hexagonal AgK₅Se₃ (P6̄2m, No. 189) | PET-MAD-S 1.6 (machine-learned potential) | softest optical mode frequency at q = 0 (negative if unstable) 34.06 1/cm
half-Heusler BiNiY, +3% biaxial strain in (001), no Poisson relaxation | PET-OMAD-S (machine-learned potential) | softest optical mode frequency at q = 0 (negative if unstable) 127.5 1/cm
tetragonal CdMg₂O₄Zn (P4mm, No. 99), +1.6% uniaxial deformation along [110] | r²SCAN+D4 | computed band gap 1.3 eV
Se₂Ti, free-standing 2D crystal, at the lattice parameters of SnSe₂ | r2SCAN | IP 6.0 eV
trigonal C₂GaV (P3m1, No. 156), +4.5% uniaxial deformation along [0001] | PBEsol | uniaxial stress (tension positive) 1.987 GPa
tetragonal CoFe₂Pt (I4/mmm, No. 139) | SevenNet-0 (machine-learned potential) | bulk modulus B 171 GPa
tetragonal AlGa₂P₃ (I4̄m2, No. 119), (001)-plane biaxial strain: -2.4% | r2SCAN | elastic strain energy 11.55 meV atom⁻¹ | mean in-plane normal stress in the tension-positive convention -3.790 GPa
B1 OSr | PBE (remark: without LO-TO splitting) | highest-frequency Γ mode without LO–TO splitting 193 1/cm; vs measured: highest zone-centre phonon 224.2 cm⁻¹ (TO mode)